First-principles data

Calculations on the magnesium beryllium arsenide MgBe2As2 [P-3m1] with DFT (r2SCAN) yield a ρ_calc of 4.021 g cm⁻³, an average nearest-neighbor distance of 2.389 Å, an a-axis length of 3.779 Å, a cell parameter along the c axis of 6.415 Å and a mean As-site bond distance (CN = 4) of 2.301 Å. When it is measured, a = 3.781 Å (Guinier powder X-ray diffraction).
Calculations on delta-tungsten monocarbide with PBEsol+SOC yield a density of states within about 0.2 eV of the Fermi energy of 0.147 states/eV per atom.
With DFT (r2SCAN), we obtain for Hf8C3N3 [C2/m] an a-axis length of 10.26 Å, a lattice parameter b of 4.560 Å, a cell parameter along the c axis of 9.102 Å, a ρ_calc of 13.10 g cm⁻³, an average nearest-neighbor distance of 2.234 Å and a conventional unit cell angle β of 116.3 °.
With DFT-PBE, we obtain for TaTi2CN2 [P3m1] a ρ_calc of 8.309 g cm⁻³, an average nearest-neighbor distance of 2.185 Å, an a-axis length of 2.965 Å, a cell parameter along the c axis of 8.314 Å and a mean Ti-site bond distance (CN = 6) of 2.190 Å.
Calculations on K2CuF4 [P21/c] with r2SCAN+D3(BJ) yield a net spin moment of 0.14 Bohr magnetons per atom.
With DFT (r2SCAN), we obtain for rubidium trifluoromethanolate (RbCOF3) [P2_1/c] a bulk modulus of 19 GPa.
With PET-OMat-S (machine-learned potential), we obtain for Fe3Al [Fm-3m] (at 5 GPa) a lowest zone-center optical phonon frequency (negative if imaginary) of 225.9 cm^-1.
Calculations on the sodium tantalum niobium oxide Na2TaNbO6 [R3] (+1% biaxial strain in the (0001) plane) with DFT-PBEsol yield an a-axis length of 5.547 Å, a cell parameter along the c axis of 13.56 Å, a ρ_calc of 5.731 g cm⁻³, an average nearest-neighbor distance of 2.033 Å, a shortest bond length from Ta to its first coordination sphere of 1.930 Å and a maximum first-shell bond length around tantalum of 2.053 Å.
With DFT-PBEsol, we obtain for hafnium zirconate (HfZrO4) [Pc] (+2% biaxial strain in the (010) plane) an a-axis length of 5.128 Å, a lattice parameter b of 5.158 Å, a cell parameter along the c axis of 5.148 Å, a ρ_calc of 8.139 g cm⁻³, an average nearest-neighbor distance of 2.080 Å and a shortest bond length from Hf to its first coordination sphere of 2.048 Å.
With r2SCAN+rVV10, we obtain for Pt5PdGe2Si [Amm2] (remark: doubtful: it includes the strain energy of another functional's geometry) a formation energy from the elements of -0.53 eV atom⁻¹.
With DFT (r2SCAN), we obtain for the calcium titanium ruthenium oxide Ca2TiRuO6 [Fm-3m] a D(EF) of 0.207 states/eV per atom, a spin polarization near EF of -100 % and a largest on-site spin moment of 1.126 μB.
With SevenNet-0 (machine-learned potential), we obtain for the potassium scandium titanium oxide KScTi2O6 [Amm2] a lowest zone-center optical phonon frequency (negative if imaginary) of -94.82 cm^-1.
Calculations on Pb6SnSe7 [I4/mmm] with DFT-PBE yield a G_VRH of 27.48 GPa, a Hill Young's modulus EH of 68.96 GPa, a stiffness matrix element C11 of 81.72 GPa, a stiffness matrix element C12 of 46.79 GPa and a stiffness matrix element C13 of 12.23 GPa.
Calculations on a sheet of NbSSe with DFT-PBEsol yield a density of states within about 0.2 eV of the Fermi energy of 0.891 states/eV per atom.
With HSE06@PBE, we obtain for a sheet of GaS (on the lattice of GaSe) an ionization energy of 6.54 eV.
Calculations on Hg4SeSTe2 [P4/mmm] with PET-OMat-S (machine-learned potential) yield a formation energy from the elements of 0.04 eV atom⁻¹.